## Ni4In3Al3 in P2/m, -1.2% uniaxial strain along [100]
DFT (PBE) results
cell length a: 5.109 Å
lattice parameter b: 4.214 Å
lattice parameter c: 7.416 Å
ρ_calc: 6.865 g/cm3
mean NN distance: 2.477 Å
min. Ni–1NN distance: 2.409 Å

## hexagonal ordered In0.5Ga0.5Se in No. 187, (0001) biaxial strain, ε = -0.8%
r²SCAN+D3(BJ) results
cell length a: 3.850 Å
lattice parameter c: 16.63 Å
ρ_calc: 5.327 g/cm3
mean NN distance: 2.533 Å
min. Ga–1NN distance: 2.434 Å
largest Ga–ligand distance in the first coordination shell: 2.486 Å

## Sr2FeSnO6 in P4/mmm
DFT (PBEsol) results
cell length a: 3.965 Å
lattice parameter c: 7.803 Å
ρ_calc: 6.034 g/cm3
mean NN distance: 2.074 Å

## rhombohedral perovskite LaAlO3, (11-20) biaxial strain, ε = +1%
DFT (PBEsol) results
cell length a: 5.383 Å
lattice parameter c: 13.18 Å
ρ_calc: 6.504 g/cm3
mean NN distance: 2.022 Å
min. Al–1NN distance: 1.903 Å
largest Al–ligand distance in the first coordination shell: 1.911 Å
experimental value: unstrained LaAlO3 (pseudo-cubic perovskite, R-3c): a = 3.79 Å (single crystal, pseudo-cubic lattice parameter); unstrained LaAlO3 (pseudocubic perovskite, R-3c): density = 6.51 g/cm³ (single crystal, 298 K)

## orthorhombic HfSnO4 in No. 65, (010) biaxial strain, ε = -0.8%
DFT (PBEsol) results
cell length a: 6.720 Å
lattice parameter b: 6.842 Å
lattice parameter c: 3.169 Å
ρ_calc: 8.233 g/cm3
mean NN distance: 2.060 Å
min. Sn–1NN distance: 2.052 Å

## brookite (TiO2), (100) biaxial strain, ε = +1.5%
DFT (PBE) results
cell length a: 5.096 Å
lattice parameter b: 9.398 Å
lattice parameter c: 5.587 Å
ρ_calc: 3.965 g/cm3
mean NN distance: 1.882 Å
min. Ti–1NN distance: 1.862 Å
experimental value: TiO2 (oP24, Pbca): a = 9.19 Å (on the paper's own axes); unstrained TiO2 (brookite, Pbca): density = 4.17 g/cm³ (given as relative density)

## orthorhombic BaHoFe2O5 in No. 51
PBE+U results
cell length a: 7.879 Å
lattice parameter b: 3.961 Å
lattice parameter c: 7.729 Å
experimental value: a = 8.023, b = 3.849, c = 7.543 Å (diffraction, on the paper's own axes)

## α-CsCl
DFT (PBEsol) results
cell length a: 4.071 Å
ρ_calc: 4.143 g/cm3
mean NN distance: 3.526 Å
min. Cs–1NN distance: 3.526 Å
largest Cs–ligand distance in the first coordination shell: 3.526 Å
experimental value: a = 4.123 Å, density = 3.99 g/cm³ (CsCl type, 293 K, X-ray density)

## rhombohedral Li3BiS3 in No. 161, P = 10 GPa
DFT (PBEsol) results
cell length a: 10.12 Å
lattice parameter c: 7.285 Å
ρ_calc: 5.022 g/cm3
mean NN distance: 2.403 Å
min. S–1NN distance: 2.371 Å
largest S–ligand distance in the first coordination shell: 2.598 Å

## trigonal TiSi2TaC4 in No. 156, -1.5% strain applied along the [0001] axis
DFT (PBE) results
cell length a: 3.243 Å
lattice parameter c: 10.65 Å
ρ_calc: 5.701 g/cm3
mean NN distance: 1.943 Å
min. Ti–1NN distance: 2.004 Å
largest Ti–ligand distance in the first coordination shell: 2.086 Å

## trigonal WNbS2Te2 in No. 156, -2% strain applied along the [11-20] axis
rVV10 results
cell length a: 3.473 Å
lattice parameter c: 13.39 Å
ρ_calc: 7.167 g/cm3
mean NN distance: 2.577 Å
min. W–1NN distance: 2.468 Å
largest W–ligand distance in the first coordination shell: 2.775 Å

## delta-WN in P-6m2
DFT (PBEsol) results
cell length a: 2.845 Å
lattice parameter c: 2.876 Å
ρ_calc: 16.30 g/cm3
mean NN distance: 2.183 Å
experimental value: a = 2.893, c = 2.826 Å (hexagonal, WC type (Bh), possibly oxygen-containing), density = 15940 kg/m³ (hexagonal)

## monoclinic CuAl3 in No. 12
DFT (PBEsol) results
cell length a: 8.982 Å
lattice parameter b: 2.800 Å
lattice parameter c: 4.781 Å
ρ_calc: 4.070 g/cm3
mean NN distance: 2.651 Å
β angle of the conventional unit cell: 101.3 °

## orthorhombic GdIr2Si in No. 62
PBE+U results
cell length a: 7.098 Å
lattice parameter b: 7.044 Å
lattice parameter c: 5.520 Å

## KLaHf2O6 in Amm2
DFT (PBEsol) results
cell length a: 8.261 Å
lattice parameter b: 5.771 Å
lattice parameter c: 5.802 Å
ρ_calc: 7.576 g/cm3
mean NN distance: 2.183 Å

## Ge2SSe in Pmc21
r²SCAN+rVV10 results
cell length a: 3.706 Å
lattice parameter b: 4.494 Å
lattice parameter c: 10.75 Å
ρ_calc: 4.752 g/cm3
mean NN distance: 2.455 Å

## tetragonal Ba2ZrVO6 in No. 139
PBE+U results
cell length a: 5.855 Å
lattice parameter c: 8.103 Å

## TiNiSi in F-43m, +0.8% uniaxial strain along [111]
DFT (PBE) results
cell length a: 5.583 Å
ρ_calc: 5.140 g/cm3
mean NN distance: 2.413 Å
min. Si–1NN distance: 2.413 Å
largest Si–ligand distance in the first coordination shell: 2.431 Å
mean transverse strain ε_trans: -0.184 %

## γ-MgH2, (001) biaxial strain, ε = +2%
DFT (PBE) results
cell length a: 4.586 Å
lattice parameter b: 5.541 Å
lattice parameter c: 4.867 Å
ρ_calc: 1.414 g/cm3
mean NN distance: 1.935 Å
min. Mg–1NN distance: 1.935 Å
experimental value: MgH2 (Pbcn): a = 4.521, b = 5.438, c = 4.934 Å (295 K, powder diffraction, on the paper's own axes); unstrained MgH2 (P42/mnm): density = 1.45 g/cm³

## tetragonal InGa3Al2P6 in No. 115, (110) biaxial strain, ε = -1%
DFT (PBEsol) results
cell length a: 3.902 Å
lattice parameter c: 16.42 Å
ρ_calc: 3.745 g/cm3
mean NN distance: 2.371 Å
min. Al–1NN distance: 2.363 Å
largest Al–ligand distance in the first coordination shell: 2.363 Å

## rhombohedral Hf2CN in No. 166, (0001) biaxial strain, ε = -1%
DFT (PBEsol) results
cell length a: 3.186 Å
lattice parameter c: 15.87 Å
ρ_calc: 13.68 g/cm3
mean NN distance: 2.260 Å
min. N–1NN distance: 2.276 Å
largest N–ligand distance in the first coordination shell: 2.276 Å

## WZ InP, (11-20) biaxial strain, ε = -1%
DFT (PBEsol) results
cell length a: 4.123 Å
lattice parameter c: 6.735 Å
ρ_calc: 4.841 g/cm3
mean NN distance: 2.528 Å
min. P–1NN distance: 2.528 Å
largest P–ligand distance in the first coordination shell: 2.535 Å
experimental value: InP (P63mc): a = 4.142, c = 6.801 Å (nanostructure, X-ray diffraction); unstrained InP (F-43m): density = 4.787 g/cm³ (300 K)

## orthorhombic ordered Cd0.25Mg0.75S0.5Se0.5 in No. 35
DFT (PBEsol) results
cell length a: 8.244 Å
lattice parameter b: 8.255 Å
lattice parameter c: 5.826 Å
ρ_calc: 3.412 g/cm3
mean NN distance: 2.495 Å

## alpha-WO3 in No. 130, -1.5% strain applied along the [110] axis
DFT (PBEsol) results
cell length a: 5.209 Å
lattice parameter c: 7.857 Å
ρ_calc: 7.223 g/cm3
mean NN distance: 1.834 Å
min. O–1NN distance: 1.769 Å
largest O–ligand distance in the first coordination shell: 1.904 Å
experimental value: unstrained WO3 (P4/ncc): a = 5.288, c = 7.863 Å (diffraction); unstrained WO3 (monoclinic, P21/c): density = 7.2 g/cm³

## orthorhombic Ag3In3SnSb in No. 25, +2.4% strain applied along the [010] axis
DFT (PBEsol) results
cell length a: 4.364 Å
lattice parameter b: 6.112 Å
lattice parameter c: 6.946 Å
ρ_calc: 8.143 g/cm3
mean NN distance: 2.895 Å
min. Ag–1NN distance: 2.823 Å

## rhombohedral SnGe2N4 in No. 160
DFT (PBE) results
cell length a: 6.068 Å
lattice parameter c: 15.04 Å
ρ_calc: 6.649 g/cm3
mean NN distance: 2.003 Å
min. N–1NN distance: 1.945 Å
largest N–ligand distance in the first coordination shell: 2.157 Å

## tetragonal GaGeTaO6 in No. 102, P = 7.5 GPa
DFT (PBE) results
cell length a: 4.570 Å
lattice parameter c: 8.945 Å
ρ_calc: 7.455 g/cm3
mean NN distance: 1.915 Å
average Ge-site bond length (6 nearest neighbors): 1.902 Å

## monoclinic ordered Sn0.125Si0.875 in No. 8
r2SCAN meta-GGA results
cell length a: 14.65 Å
lattice parameter b: 3.926 Å
lattice parameter c: 6.804 Å
ρ_calc: 3.016 g/cm3
mean NN distance: 2.381 Å
β angle of the conventional unit cell: 117.5 °

## cubic FeCoNi2 in No. 216
DFT (PBEsol) results
cell length a: 5.565 Å
ρ_calc: 8.949 g/cm3
mean NN distance: 2.410 Å

## nickeline (NiAs)
DFT (PBE) results
cell length a: 3.650 Å
lattice parameter c: 5.042 Å
ρ_calc: 7.628 g/cm3
mean NN distance: 2.456 Å
min. As–1NN distance: 2.456 Å
largest As–ligand distance in the first coordination shell: 2.456 Å
experimental value: a = 3.6, c = 5 Å (NiAs type), density = 7.72 g/cm³ (hexagonal)

## GeBiSbSe4 in I-4m2, at 4 GPa
DFT (PBEsol) results
cell length a: 5.607 Å
lattice parameter c: 10.91 Å
ρ_calc: 6.967 g/cm3
mean NN distance: 2.746 Å
min. Ge–1NN distance: 2.672 Å
largest Ge–ligand distance in the first coordination shell: 2.809 Å

## trigonal B2NP in No. 156
rev-vdW-DF2 results
cell length a: 2.792 Å
lattice parameter c: 19.02 Å
ρ_calc: 2.583 g/cm3
mean NN distance: 1.705 Å